Simulation summary

Formula & Symmetry & System & Theory & Result & measured \\
\hline
Mo$_{3}$NbSe$_{8}$ & Pmm2, orthorhombic & (001) biaxial strain, ε = -2.25% & r2SCAN+D3(BJ) & atomic volume 20.0 Å^3/atom & - \\
ordered Ge$_{0.8125}$Si$_{0.1875}$ & Cm, monoclinic & uniaxial strain ∥ [010]: -1.5%, transverse dimensions constant & GGA-PBE & ⟨d$_{NN}$⟩ 2.446 angstrom; minimum distance from Si to its nearest neighbors 2.426 angstrom; maximum first-shell bond length around silicon 2.453 angstrom & - \\
ordered Sn$_{0.25}$Si$_{0.75}$O$_{2}$ & P2/m, monoclinic & -0.75% axial strain in the [001] direction & GGA-PBEsol & softest optical mode frequency at q = 0 (negative if unstable) 169.1 cm-1; mean electronic dielectric constant ε$_{∞}$ 3.771; directionally averaged long-wavelength refractive index 1.942 & - \\
HfO$_{6}$SnSr$_{2}$ & P4/mmm, tetragonal & - & GGA-PBE & effective mass of electrons 0.30 m_0 & - \\
BeBrI & Ima2, orthorhombic & - & DFT-LDA & calculated bandgap energy 4.26 eV & - \\
CuO$_{4}$V$_{2}$ & P$\bar{1}$, triclinic & - & r2SCAN meta-GGA & highest spin moment of any atom 1.740 μB & - \\
BaPrMn2O6 & P4/mmm & - & PBE+U & formation energy per atom -2.71 eV/atom & - \\
LaO$_{6}$Sr$_{2}$Ta & Pmm2, orthorhombic & - & GGA-PBEsol & formation energy per atom -3.04 eV/atom & - \\
NbMoN2 & P-3m1 & +4.5% shear strain between [1-100] and [0001] & PET-MAD-S 1.6 (machine-learned potential) & strain energy 17.39 meV/atom; shearing stress 12.02 GPa & - \\
AlBN2 & P3m1 & - & HSE06@PBE & calculated smallest valence-to-conduction band gap at the same k-point 6.371 eV & - \\
B$_{8}$N$_{7}$P & Pm, monoclinic & +1.6% axial strain in the [010] direction & GGA-PBEsol & lattice parameter a 4.579 angstrom; unit-cell parameter b 2.676 angstrom; length of lattice vector c 8.786 angstrom; theoretical density 3.378 g/cm3; ⟨d$_{NN}$⟩ 1.582 angstrom; minimum distance from P to its nearest neighbors 1.775 angstrom & - \\
ordered InTe$_{0.25}$Se$_{0.25}$S$_{0.5}$ & P3m1, trigonal & ordered, space group P3m1, 25% unlike pairs & PBE+D3(BJ) & lattice parameter a 4.031 angstrom; length of lattice vector c 33.31 angstrom; theoretical density 5.171 g/cm3; ⟨d$_{NN}$⟩ 2.650 angstrom & - \\
ordered Ge$_{2.5}$Si$_{0.5}$N$_{4}$ & R$\bar{3}$m, rhombohedral & - & GGA-PBEsol & C13 83.19 GPa; C33 562.8 GPa; C44 156.3 GPa & - \\
CoGeNa$_{2}$O$_{4}$ & Pmn2$_{1}$, orthorhombic & (100) biaxial strain, ε = -1% & GGA-PBEsol & atomic volume 13.0 Å^3/atom & unstrained CoGeNa2O4 (Pc): volume = 13.38 Å³/atom (diffraction) \\
rhombohedral BaO$_{3}$Ti & - & (0001) biaxial strain, ε = -1% & revPBE & atomic volume 13.6 Å^3/atom & unstrained BaO3Ti (R3m): volume = 12.84 Å³/atom (diffraction) \\
AlN$_{3}$Sc$_{2}$ & Immm, orthorhombic & (001) biaxial strain, ε = +1.5% & r2SCAN+rVV10 & calculated bandgap energy 0.91 eV & - \\